CeLaCo2Si2 (#99), ε_biax = +1% in the (001) plane
functional: PBEsol
largest spin moment on one atom: 0.475 μB
energy relative to the unstrained cell: 1.567 meV/atom
mean in-plane stress, positive in tension: 1.337 GPa

CdMnO2 (#12)
functional: PBE
largest spin moment on one atom: 4.360 μB

VPBr, nanosheet
functional: HSE06
remark: doubtful: the run may have ended in a false, metastable or unconverged electronic or spin state
largest spin moment on one atom: 0.966 μB

bismuth iron oxide (#161), 5 GPa
functional: WC
largest spin moment on one atom: 3.576 μB
lab value: BiFeO3 (rhombohedrally distorted perovskite, R3c) at ambient pressure: ordered moment 4.11 μB (single crystal, for Fe)

CuCr4VS8 (#216), biaxially strained by +3% in the (001) plane, cell otherwise fixed
functional: PBE
remark: not the ground state
largest spin moment on one atom: 2.898 μB
energy relative to the unstrained cell: 17.77 meV/atom
mean in-plane stress, positive in tension: 5.233 GPa

CdMn2SiO6 (P-3m1)
functional: optB88-vdW
remark: not the ground state
largest spin moment on one atom: 3.514 μB

PVO4 (#65)
functional: HSE03
largest spin moment on one atom: 1.390 μB
lab value: PVO4 (Cmcm): ordered moment 0.8 μB (for V, at 2 K, by neutron diffraction, on a powder)

RbMnNiF6 (#74)
functional: r2SCAN
largest spin moment on one atom: 3.780 μB

Na3Cr2SbO6 (#12)
functional: PBE+U
largest spin moment on one atom: 3.720 μB

manganese silicon nitride (#8), uniaxial strain ε = -1.5% along [001]
functional: PBEsol
largest spin moment on one atom: 1.872 μB
energy relative to the unstrained cell: 3.288 meV/atom
uniaxial stress, positive in tension: -7.335 GPa

ScBiFe2O6 (#146)
functional: r2SCAN
largest spin moment on one atom: 4.010 μB

LiGd2Si3 (#191)
functional: PBE+U
largest spin moment on one atom: 6.960 μB

PbVO3 (#99), ε_biax = +0.75% in the (001) plane
functional: r2SCAN
largest spin moment on one atom: 0.987 μB
energy relative to the unstrained cell: 0.864 meV/atom
mean in-plane stress, positive in tension: 1.311 GPa

NaLiFeF5 (#2)
functional: PBE+U
largest spin moment on one atom: 4.430 μB

InCr2VO8 (#12)
functional: PBE+U
largest spin moment on one atom: 1.780 μB

CrNbO4 (Cmcm)
functional: SCAN
remark: not the ground state
largest spin moment on one atom: 2.818 μB